* Ho3ScO6 (holmium scandium oxide) (space group Ia-3): HSE06 (remark: 4f levels left out) computed direct gap E_g^dir 5.38 eV
* CuPt-ordered InGaP2 (space group R3m): HSE06 computed direct gap E_g^dir 1.49 eV, computed E_g^SOC 1.46 eV; vs measured: band gap 1.85 eV (CuPt-ordered, 298 K, ordered alloy, smallest gap observed), band gap 1.8 eV (CuPt-ordered, 298 K, approximate, spontaneously ordered sample)
* MgZnTe2 (space group P-4m2): r2SCAN+rVV10 computed direct gap E_g^dir 2.11 eV
* spinel MgSc2Se4 (space group Fd-3m): HSE06 computed direct gap E_g^dir 2.02 eV, computed E_g^SOC 1.86 eV; vs measured: optical gap 2.3 eV (a weak edge, below a stronger one near 2.8 eV, at 295 K, from a Tauc plot of absorption, on a powder)
* α-La2W2O9: HSE06 computed direct gap E_g^dir 4.51 eV
* AgIn3As2S2 (space group P-4m2): HSE06 computed direct gap E_g^dir 0.68 eV, computed E_g^SOC 0.62 eV
* Bi2Ga4O9 (space group Pbam): HSE06 computed direct gap E_g^dir 4.28 eV, computed E_g^SOC 4.08 eV; vs measured: band gap 2.75 eV (powder)
* Sr2Sb2O7 weberite: HSE06 computed direct gap E_g^dir 3.74 eV